Computed values

When Cs2NaNiPd2RhTe6 in C2/m is calculated with HSE06, the calculated minimum vertical gap between the valence and conduction bands is 1.16 eV. When cubic Mg3N2 is calculated with HSE06, the calculated minimum vertical gap between the valence and conduction bands is 2.75 eV. Measurements on Mg3N2 (Ia-3) find a band gap of 2.8 eV. We ran HSEsol on PtMgLi4S4 in P-1 (without spin polarization) and found that its calculated minimum vertical gap between the valence and conduction bands is 2.49 eV and its crystallographic density Dx is 3.71 g/cm³. We ran HSE06 on SnMnN2 in Pna21 and found that its calculated minimum vertical gap between the valence and conduction bands is 1.43 eV, its crystallographic density Dx is 5.93 g/cm³ and its energy relative to competing phases is 64 meV/atom. We ran HSE06 on In2MgP4 in I-42d and found that its calculated minimum vertical gap between the valence and conduction bands is 1.86 eV. When BiLiS2 in Pnma is calculated with HSE06, the calculated minimum vertical gap between the valence and conduction bands is 2.40 eV. We ran HSE06 on Ag5KSi3O9 in P212121 and found that its calculated minimum vertical gap between the valence and conduction bands is 2.80 eV. When ScIn3Ga6O12N2 in P3m1 is calculated with HSE06, the calculated minimum vertical gap between the valence and conduction bands is 2.46 eV and the calculated SOC-corrected band gap is 2.46 eV. We ran HSE06 on Zn3Tl2Se4 in Pmc21 and found that its calculated minimum vertical gap between the valence and conduction bands is 2.05 eV. We ran r²SCAN+rVV10 on TaAuCu2Te4 in Pma2 and found that its calculated minimum vertical gap between the valence and conduction bands is 1.19 eV. When In2MgS4 in Fd-3m is calculated with HSE06, the calculated minimum vertical gap between the valence and conduction bands is 2.78 eV, the crystallographic density Dx is 4.04 g/cm³ and the energy relative to competing phases is 7 meV/atom. Measurements on In2MgS4 (Fd-3m) find a density of 4.132 g/cm³ (spinel, X-ray density). We ran HSE06 on Mn2Al2HfON4 in R-3m and found that its calculated minimum vertical gap between the valence and conduction bands is 2.19 eV and its calculated SOC-corrected band gap is 2.16 eV. We ran HSE06 on stibiocolumbite (NbSbO4) and found that its calculated minimum vertical gap between the valence and conduction bands is 3.83 eV. When NbSbO4 (Pna21) is measured, the band gap is 3.1 eV (powder, diffuse reflectance). When CdCu2GeTeS3 in Cm is calculated with HSE06, the calculated minimum vertical gap between the valence and conduction bands is 1.20 eV and the calculated SOC-corrected band gap is 1.16 eV. When ZnFe4Ta2Si in P4/mmm is calculated with HSE06, the calculated minimum vertical gap between the valence and conduction bands is 1.09 eV. We ran HSE06 on Ti3O3N2 in Cmcm and found that its calculated minimum vertical gap between the valence and conduction bands is 2.85 eV.